First-principles data

## Rb4HCl3 (P4/mmm, tetragonal), (1 1 0) face, film thickness 12.9 Å
GGA-PBEsol results
theoretical band gap: 3.0 eV

## LiBiO3 (R-3c), (11-20) surface, 10.8 Å film
GGA-PBEsol results
ionization potential: 7.3 eV

## ordered Mg0.5Zn0.5O (Cmmm, orthorhombic)
r²SCAN results
formation energy: -2.2 eV/atom

## Si3C5 (Cm, monoclinic), 2D sheet, layer count 1
DFT-LDA results
cleaving energy: 0.2 J m-2

## GeS (R3m, rhombohedral), (11-20) face, film thickness 7.5 Å
HSE06@PBE results
theoretical band gap: 1.4 eV
observed: bulk GeS (Pnma): band gap = 1.8 eV (300 K)

## YGa2 (P6/mmm, hexagonal), neutral gallium self-interstitial, simulation box of 24 atoms
GGA-PBEsol results
displacement d_max of the most displaced host atom: 1.231 Å

## ordered Mg0.2Zn0.8O (I-4, tetragonal), (1 0 0) face, film thickness 10.8 Å
GGA-PBEsol results
theoretical band gap: 1.1 eV
observed: Mg0.2Zn0.8O (alloy, wurtzite, P63mc): optical gap = 3.75 eV (film, 300 K, nominal composition, Mg fraction 0.1725 by EDX, Tauc plot of absorption)

## PbSnSTe (R3m)
GGA-PBEsol results
remark: without LO-TO splitting
highest phonon wavenumber at q = 0 (without LO–TO splitting): 162 1/cm

## HfTiO4 (C2/m)
HSEsol results
theoretical largest energy gap near the Fermi level: 4.736 eV
theoretical electronic gap between occupied and empty levels: 4.736 eV
observed: HfTiO4 (orthorhombic, Pbcn): optical gap = 3.42 eV (nanostructure, nanocrystalline sputtered film, allowed indirect transition, optical transmission)

## RbInTe2 (I4/mcm, tetragonal), (1 0 1) face, film thickness 11.3 Å
r²SCAN results
mean NN distance: 2.989 Å
film thickness measured between the outermost atomic centers: 9.896 Å
minimum atomic pair distance r_min: 2.633 Å

## VRh2Sn (I4/mmm, tetragonal)
LDA (VWN) results
net magnetic moment μ: 0.3 μ_B/atom

## K5NaMnCl8 (Immm, orthorhombic)
HSE results
largest atomic spin magnetic moment: 4.496 μB

## AlB2N3 (Cm)
GGA-PBE results
mean bond length at the Al site for 3-fold coordination: 1.784 Å

## GaAlS3 (C2/m, monoclinic), (0 0 1) face, film thickness 6.8 Å
HSE06@PBE results
ionization potential: 7.3 eV

## alpha-quartz SiO2 (P3221, trigonal)
PBE0@PBE results
theoretical band gap: 8.6 eV
observed: band gap = 8.9 eV (hexagonal, direct)

## rock-salt CaSe (Fm-3m)
MS2 results
theoretical band gap: 2.5 eV
observed: band gap = 3.85 eV